* In3Al2P4Sb [Imm2], -1.6% [100] uniaxial strain: DFT-PBEsol volume 25 Å³ per atom
* BaY3Pd [Pm-3m]: AM05 volume 34 Å³ per atom
* WMoPt2 [Pmmm]: PET-OMAD-S (machine-learned potential) volume 15 Å³ per atom
* Y4Te3Se2S2 [C2]: DFT-PBEsol volume 28 Å³ per atom
* BeLiAgGeS4 [I-4]: DFT-HSE06 volume 19 Å³ per atom
* LaCoC2 [Amm2]: OFR2 volume 13 Å³ per atom
* AgAlTe2 [I-42d], +0.8% biaxial strain in the (110) plane: r2SCAN+D3(BJ) volume 30 Å³ per atom; vs experimental value: unstrained AgAlTe2 (I-42d): volume = 29.31 Å³/atom (diffraction)
* CuGaSSe [I2_12_12_1]: PET-MAD-S 1.6 (machine-learned potential) volume 20 Å³ per atom